HSEsol+SOC predicts that ZrVSn (No. 139) (remark: without LO-TO splitting) has an ω_max(Γ) of 289 1/cm. DFT-r2SCAN predicts that TiCoSi (No. 189) has an E_form of -0.74 eV per atom. BEEF-vdW gives ZnTe (No. 181) (-1.2% (11-20) biaxial strain) (remark: without LO-TO splitting) an ω_max(Γ) of 179 1/cm. As measured, unstrained ZnTe (zinc blende, F-43m) has a highest zone-centre phonon of 177 cm⁻¹ (single crystal, 300 K, off-resonance Raman). DFT-PBEsol predicts that rutile-type ZrO2 (No. 136) (under an applied pressure of 2 GPa) (remark: without LO-TO splitting) has an ω_max(Γ) of 779 1/cm. As measured, ZrO2 (monoclinic, P21/c) at ambient pressure has a highest zone-centre phonon of 757 cm⁻¹ (highest Raman-active mode, Raman spectroscopy). MACE-MPA-0 (machine-learned potential) gives Ca3TaN3 (Cmcm) a bulk modulus B_0 of 80 GPa. r²SCAN+SOC predicts that Ca2Pt3Cu (R-3m) has a volume of 18.0 Å3/atom. DFT-PBEsol gives TiPdZnAl (F-43m) an E_form of -0.52 eV per atom. DFT-r2SCAN gives MgZn3S2Se2 (C2) a volume of 21.9 Å3/atom. rMGGAC gives RbTl2NbSe4 (No. 121) a computed min. direct gap of 2.360 eV. optB88-vdW gives ScCuSe2 (No. 113) (keeping the ScCuS2 lattice) a computed band gap E_g of 0.70 eV. DFT-r2SCAN predicts that LaRhNi (No. 74) has an E_form of -0.54 eV per atom. M05-2X gives Ba2ScBiO6 (R-3) a computed band gap E_g of 6.96 eV. DFT-PBEsol gives Fe2CrCSn (No. 123) (remark: without LO-TO splitting) an ω_max(Γ) of 644 1/cm. PET-MAD-S 1.6 (machine-learned potential) gives Hf2IrPtCu2Al2 (No. 115) (remark: without LO-TO splitting) an ω_max(Γ) of 290 1/cm. r²SCAN+D3(BJ) predicts that B2PAs (No. 115) (under an applied pressure of 16 GPa) has a volume of 11.5 Å3/atom. DFT-r2SCAN gives Ta4WRu (No. 123) a ρ(300 K) of 11.3 μΩ cm.